Calculated properties

With DFT-PBEsol, we obtain for LiTaO3 in Pm-3m a volume of 12.2 Å³/atom. Experimentally, LiTaO3 (R3c) has a volume of 10.57 Å³/atom (293 K, diffraction).
Calculations on CoPdSi2 in P21/m, #11 with DFT-PBE yield a volume of 13.4 Å³/atom.
With PET-OMat-S (machine-learned potential), we obtain for LiFePO4 in I-4, #82 a volume of 12.6 Å³/atom. In the lab, LiFePO4 (Pnma) shows a volume of 10.39 Å³/atom (293 K, diffraction).
Calculations on SnGe2Se3 in Cm, #8 with PET-OMAD-S (machine-learned potential) yield a volume of 23.4 Å³/atom.
With DFT (LDA), we obtain for CdIn2SnO6 in P-6m2, #187 a volume of 13.3 Å³/atom.
Calculations on wurtzite InSb (initial structure: wurtzite) with SevenNet-0 (machine-learned potential) yield a volume of 36.6 Å³/atom. Experiment gives InSb (F-43m) a volume of 34.12 Å³/atom (diffraction).
Calculations on Li4ScNbN4 in P2/m (-2% uniaxial strain along [100]) with PET-MAD-S 1.6 (machine-learned potential) yield a volume of 9.4 Å³/atom.
With PW91, we obtain for Sr2ZrTiO6 in P4/mbm, #127 a volume of 13.2 Å³/atom.
With DFT-PBEsol, we obtain for LiLaBi2 in P4/nmm, #129 (uniaxially strained by -0.75% along [110]) a volume of 27.3 Å³/atom.
With PET-OMat-S+D3(BJ) (machine-learned potential), we obtain for Cd3SeTe2 in Imm2, #44 ((001)-plane biaxial strain: +0.75%) a volume of 32.7 Å³/atom.
Calculations on KFeTiF6 in Imma, #74 with PBE+U yield a volume of 16.6 Å³/atom.
Calculations on HfSiP2Cl2 in Pm (at 0.5 GPa) with rev-vdW-DF2 yield a volume of 22.7 Å³/atom.